Task: estimate the r²SCAN+D3(BJ) result for InSnAu$_{4}$ (R3) (at 8 gigapascals).
Answer: density of states within about 0.2 eV of the Fermi energy 0.274 states/eV per atom

Q: What does PBE give for Ge$_{2}$Si (I4/mmm)?
A: The heat of formation is 0.5 eV per atom.

Task: estimate the PBEsol result for Ga$_{4}$Pt$_{4}$YLa (P4mm) (at 8 gigapascals) (remark: doubtful).
Answer: Fermi-level density of states 0.583 states/eV per atom

Q: What does PBE give for trigonal Hf1 O6 Sn1 Zr1 (P3m1) (at 15 GPa)?
A: The orientationally averaged effective hole mass (harmonic average) is 0.971 mₑ.

Q: What does SevenNet-0 (machine-learned potential) give for Zr4RuPt3Si4 (Pm)?
A: The G$_{Hill}$ is 47.23 GPa, the Young's modulus E in the Hill approximation is 130.2 GPa, the ν$_{VRH}$ is 0.379, the polycrystalline longitudinal sound velocity is 4.982 km s⁻¹, the transverse elastic wave velocity in the polycrystal is 2.203 km s⁻¹ and the θ$_{D}$ from elastic constants is 290.5 K.

Q: What does PET-OMAD-S (machine-learned potential) give for marcasite-type cobalt diarsenide (uniaxially strained by -1% along [100])?
A: The E$_{strained}$ − E$_{unstrained}$ is 0.718 meV per atom and the applied uniaxial stress (σ > 0 for tension) is -1.510 GPa.

Task: estimate the r²SCAN+rVV10 result for CdI2-type magnesium iodide ((0001) biaxial strain, ε = +1.6%).
Answer: volume 35 Å³ per atom
When unstrained MgI2 (P-3m1) is measured, the volume is 34.18 Å³/atom (150 K, diffraction).

Task: estimate the PBEsol result for GaInO$_{3}$ II.
Answer: electron effective mass m* 0.19 mₑ

Q: What does LDA give for PdCo3 (Cmmm) (remark: doubtful: it includes the strain energy of another functional's geometry)?
A: The heat of formation is 0.2 eV per atom.

Task: estimate the PBE result for Au$_{3}$RbSe$_{2}$ (P-3m1) (uniaxially strained by +1.5% along [0001]).
Answer: theoretical direct band gap 1.972 eV

Task: estimate the PBE result for Ni$_{4}$CeSi (Cmmm) ((001) biaxial strain, ε = +0.75%).
Answer: volume 14 Å³ per atom

Task: estimate the r²SCAN result for famatinite (Cu$_{3}$SbS$_{4}$) ((001) biaxial strain, ε = +2%).
Answer: density of states within about 0.2 eV of the Fermi energy 0.166 states/eV per atom, E$_{strained}$ − E$_{unstrained}$ 3.799 meV per atom and average in-plane normal stress (+ tensile, − compressive) 1.575 GPa